DFT results

| Formula | Symmetry | Case | Method | Result | experiment |
|---|---|---|---|---|---|
| Zr3BiTe2 | P-62m, No. 189 | spin-orbit: if heavy | Ziman's formula (on r2SCAN's electron-phonon coupling, with PBEsol's spin-orbit correction) | phonon-limited TCR at 300 K (r2SCAN, including any SOC correction) 0.355 % per K | - |
| rocksalt silver fluoride | Fm-3m, No. 225 | - | HSEsol | atomic volume 14.7 Å^3/atom | volume 14.89 Å³/atom (diffraction) |
| rocksalt lanthanum phosphide(100) surface | Fm-3m, No. 225 | - | r2SCAN | ionization energy 3.83 eV | - |
| ScLuSbTe | Pmma, No. 51 | spin-orbit: if heavy | the Boltzmann equation for a metal (on r2SCAN's electron-phonon coupling, with PBEsol's spin-orbit correction) | r2SCAN electron-phonon resistivity at 300 K, SOC-corrected where applicable 26.35 micro-ohm cm; minimum over directions of the phonon-limited resistivity ρ at 300 K (r2SCAN, with SOC correction if any) 18.99 micro-ohm cm; resistivity anisotropy ρ_max/ρ_min (r2SCAN, with any spin-orbit correction) 1.88; electron MFP at 300 K (r²SCAN, incl. SOC correction if any) 9.8 nm; Drude relaxation time at 300 K (r2SCAN, with any spin-orbit correction) 18.7 fs; ρ(300 K) for 8 nm × 8 nm wire (r2SCAN, SOC-corrected where applicable) 34.5 micro-ohm cm | - |
| SnCd4Li5Sb3 | P-42m, No. 111 | gap: HSE06, wavelength: 365, period: 100, width: 30, height: 150 | Meep, on r2SCAN with the gap of HSE06 | wire-grid polarizer extinction ratio at 365 nm 51.0 dB; optical transmission through the wire-grid polarizer (WGP) at 365 nm 59 % | - |
| Ge3SiH4 | P3m1, No. 156 | - | r2SCAN+rVV10 | heat of formation 0.10 eV/atom | - |
| VCa3O4 | Pm-3m, No. 221 | temperature: 300, mass of: V, mass: 200.0 | Boltzmann equation in PET-OMat, on a structure that the potential relaxed and DFT didn't, with V's mass set to 200 | off-diagonal share of the phonon thermal conductivity at 300 K (BTE, machine-learned force field, mass of one atomic species changed) 5.80 %; proportion of heat-carrying phonon scattering due to 4-phonon interactions at 300 K (Peierls-Boltzmann equation, machine-learning force field, one element assigned a different mass) 39.0 %; κ-weighted median phonon MFP at 300 K with mass substitution on one element (Boltzmann transport, ML force field) 46.5 nm; a-axis lattice thermal conductivity at 300 K (BTE, machine-learned potential, atomic mass of one element modified) 5.86 W m-1 K-1; κ_L along b at 300 K (BTE, MLIP, one element's mass modified) 5.86 W m-1 K-1; c-axis κ_L at 300 K (MLIP, phonon BTE, one element's mass modified) 5.86 W m-1 K-1 | - |
| SmHfZr4GeNbO16 | P1, No. 1 | - | r2SCAN | bulk modulus K 183 GPa | - |
| Fe3Pt7 | C2/m | - | r2SCAN | maximum local moment m_max 3.44 Bohr magnetons; μ_0M_s 0.98 T; magnitude of the spin polarisation P at the Fermi energy 27 %; magnetic energy difference ΔE = E_other − E_FM (lowest-energy other order) 55 meV per magnetic atom | - |
| TlPd2Pm | Fm-3m, No. 225 | - | r2SCAN | heat of formation -0.65 eV/atom | - |
| 2H-NbLiSe2 | P63/mmc, No. 194 | - | r2SCAN | net magnetic moment μ 0.00 μB/atom | - |
| Mg3W2Mo3N10 | R3m | - | r2SCAN | heat of formation -0.85 eV/atom | - |